Computed values

Crystal; Space group; Case; experiment; Theory; Remark; Result
Ga₅Al₃Se₇S; P3m1; -; -; DSH; -; calculated direct gap E_g,dir 2.276 eV
Ga₄AlP₂As₃; Imm2; -; -; r²SCAN+rVV10; -; calculated direct gap E_g,dir 1.546 eV
Cu₂ZnGeSe₄; Pmn2₁; +0.8% biaxial strain in the (100) plane; unstrained Cu2ZnGeSe4 (I-4): band gap 1.38 eV (powder, diffuse reflectance); r²SCANh; -; calculated direct gap E_g,dir 0.798 eV
Ga2BPAs2; Imm2; -; -; r²SCAN+D3(BJ); -; calculated direct gap E_g,dir 0.900 eV
K₂InH₅; P4/mmm; -; -; DSH; -; calculated direct gap E_g,dir 3.840 eV
Li₂Se; Pn-3m; -; -; M11; -; calculated direct gap E_g,dir 8.064 eV
Kr; P6₃/mmc; -; Kr (Fm-3m): band gap 11.6 eV (exciton series limit in absorption and reflection); evGW0@PBEsol; -; calculated direct gap E_g,dir 11.88 eV
BiAs₂InSe₂Te₄; Pm; +3% biaxial strain in the (001) plane; -; mTASK; -; calculated direct gap E_g,dir 0.608 eV
WOF4; C2/c; on the lattice of ReOF4; -; HISS; -; calculated direct gap E_g,dir 7.060 eV
Hf₃S₅Se; R3; -; Hf3S5Se (alloy, P-3m1): band gap 1.73 eV (300 K, optical absorption edge); sX-LDA; -; calculated direct gap E_g,dir 1.804 eV
ordered Sn₀.₅Si₂.₅N₄; F-43m; -; -; hybrid DFT (HSE06); -; "calculated direct gap E_g,dir 4.790 eV; hole effective mass (harmonic mean over directions) 0.827 m₀; modulus of rigidity (Hill average) 199.6 GPa; polycrystalline Young's modulus (Hill) 489.5 GPa; elastic tensor component C11 458.8 GPa; elastic tensor component C12 217.8 GPa"
CaTiPb₂O₆; P4mm; +1.5% biaxial strain in the (001) plane; -; hybrid DFT (HSE06); -; calculated direct gap E_g,dir 2.929 eV
K2Ti4O9; C2/m; +1.2% uniaxial strain along [010]; unstrained K2Ti4O9 (C2/m): band gap 3.54 eV (optical absorption edge); DD-RSH-CAM; -; calculated direct gap E_g,dir 6.683 eV
C₁₄H₂₄Ge₂; C2/m; -; -; HSE06+D3; -; calculated direct gap E_g,dir 5.813 eV
PbSnS₂; Amm2; +2% biaxial strain in the (001) plane; -; r²SCAN+rVV10; doubtful: the k-points may have missed a band edge, or a crossing of bands; calculated direct gap E_g,dir 1.455 eV
hexagonal perovskite BaNiO₃; -; +1% biaxial strain in the (11-20) plane; -; TPSSh; -; calculated direct gap E_g,dir 2.619 eV
antipolar orthorhombic ZrO₂; -; -; ZrO2 (monoclinic, P21/c): smallest direct gap 5.3 eV (electron energy loss spectroscopy); GW (G0W0@HSE06); -; calculated direct gap E_g,dir 5.895 eV
chlorothiazide (C₇H₆ClN₃O₄S₂); P1; -; -; rVV10; doubtful: the cell isn't fully relaxed; calculated direct gap E_g,dir 3.324 eV
ordered Si₀.₅Sn₀.₅; P4₁22; +3.6% shear strain between [100] and [001]; -; hybrid DFT (HSE06); -; "calculated direct gap E_g,dir 0.320 eV; elastic strain energy 5.736 meV per atom; τ 1.915 GPa"
chalcopyrite CdGeAs₂; -; -; band gap 0.53 eV (chalcopyrite, 298 K); HSE12; -; calculated direct gap E_g,dir 0.838 eV
InSb₃STe₅; Cm; -; -; r²SCAN+rVV10; -; calculated direct gap E_g,dir 0.597 eV
AlNbO₄; P2₁2₁2; +0.5% biaxial strain in the (100) plane; -; evGW0@r²SCAN; -; calculated direct gap E_g,dir 4.460 eV
K₂LiP; Cmcm; -; -; hybrid DFT (HSE06); -; calculated direct gap E_g,dir 1.816 eV
K3MgZn2P3O12; C2; on the lattice of K3MgZn2As3O12; -; DFT (PBEsol); -; calculated direct gap E_g,dir 4.068 eV